First-principles data

cubic CoPb2TeO6; PBE (remark: not the ground state); cell volume per atom 13.3 Å³/atom [lab value: volume 12.82 Å³/atom (diffraction)]
ZrTiO4 (Cmmm); WC; cell volume per atom 11.5 Å³/atom
orthorhombic MnFe2Pd2Ni7 (Pmm2), +0.8% uniaxial deformation along [010]; PBE; cell volume per atom 12.1 Å³/atom
rhombohedral TaMoC2 (R-3m), under 9 GPa pressure; PBE; cell volume per atom 10.6 Å³/atom
cubic Ge3C5 (P-43m); PET-OMat-S (machine-learned potential); cell volume per atom 10.3 Å³/atom
LaOCl (P4/nmm); PBEsol; cell volume per atom 18.9 Å³/atom [lab value: volume 19.46 Å³/atom (diffraction)]
orthorhombic RuNbO4 (Cmmm), +0.8% uniaxial deformation along [100]; PBE; cell volume per atom 11.5 Å³/atom
tetragonal Co4Al3Fe (P4/mmm), ordered P4/mmm structure with 50% unlike-atom pairs; SevenNet-0 (machine-learned potential); cell volume per atom 11.7 Å³/atom
orthorhombic MgSiN2 (Pna21); CHGNet 0.3.0 (machine-learned potential); cell volume per atom 10.9 Å³/atom
monoclinic Ti2SiO6 (C2); AM05 (remark: doubtful); cell volume per atom 17.8 Å³/atom
cubic Ba2SnTiO6 (Fm-3m); PBE; cell volume per atom 13.8 Å³/atom
rhombohedral TiV3O6 (R3); PET-OMat-S (machine-learned potential); cell volume per atom 10.8 Å³/atom
rhombohedral LaY2ScO6 (R3), -2% uniaxial deformation along [11-20]; PBE; cell volume per atom 14.4 Å³/atom
hexagonal nickel antimonide; AM05; cell volume per atom 17.0 Å³/atom [lab value: volume 17.28 Å³/atom (diffraction)]
rhombohedral carbon (R-3); PBE+D3; cell volume per atom 5.6 Å³/atom [lab value: C (Fd-3m): volume 5.67 Å³/atom (323 K, diffraction)]
GdB12 (Fm-3m), +1% uniaxial strain along [110]; MACE-MPA-0 (machine-learned potential); cell volume per atom 8.2 Å³/atom
rhombohedral InAl5N6 (R32); LDA; cell volume per atom 10.4 Å³/atom
tetragonal Cd2ZnS3 (I-4m2), -3% equibiaxial strain in (001); PBE; cell volume per atom 23.3 Å³/atom
rhombohedral scandium(III) selenide (R-3m); LDA; cell volume per atom 22.6 Å³/atom
trigonal WMo3S3Se5 (P3m1), +1.5% equibiaxial strain in (0001); PBE+D3(BJ); cell volume per atom 19.3 Å³/atom
trigonal TlFeSe2O8 (P321); PBE+U; cell volume per atom 17.3 Å³/atom
cubic Li3VS4 (P-43m); BLYP; cell volume per atom 28.7 Å³/atom
tetragonal Cu2SnO4 (I-42m); PBEsol; cell volume per atom 12.3 Å³/atom
monoclinic Al2B3N5 (C2), -1.5% equibiaxial strain in (001); PBEsol; cell volume per atom 7.4 Å³/atom